Calculated properties

| Formula | Space group | System | Method | Calculated band gap [eV] | experiment |
|---|---|---|---|---|---|
| YIn3Sc4N8 | Pm | +1.6% biaxial strain in the (001) plane, other dimensions held | r2SCAN | 1.42 | - |
| Y2Ga3AlN6 | Cm | - | PBEsol | 1.65 | - |
| wurtzite BeO | - | -0.5% biaxial strain in the (0001) plane | HSE06@PBE | 9.62 | unstrained BeO (bromellite, P63mc): band gap = 10.2 eV |
| ZnSiN2 | R3m | - | PBEsol | 0.68 | - |
| GaNaTe2 | - | 2D sheet | PBE+SOC | 0.00 | - |
| A15 OsNb3 | Pm-3n | - | PBEsol+SOC | 0.00 | band gap = 0 eV (a metal, no gap) |
| ordered In0.5Ga0.5S0.5Se0.5 | R3m | - | rev-vdW-DF2 | 0.48 | - |
| AuCdPb8 | C222 | - | PBEsol | 0.00 | - |
| ordered KCl0.5Br0.5 | C2/m | +2.25% shear strain between [100] and [010] | optB88-vdW | 4.62 | - |
| Sn3SrO4 | Cm | - | LDA | 0.79 | - |
| SnCdGe2O7 | C2 | -0.8% biaxial strain in the (001) plane | r2SCAN | 2.59 | - |
| ordered Mg0.5Zn0.5O | Cm | - | HSE06@PBE | 3.64 | Mg0.5Zn0.5O (alloy, P63mc): band gap = 4.5 eV (film) |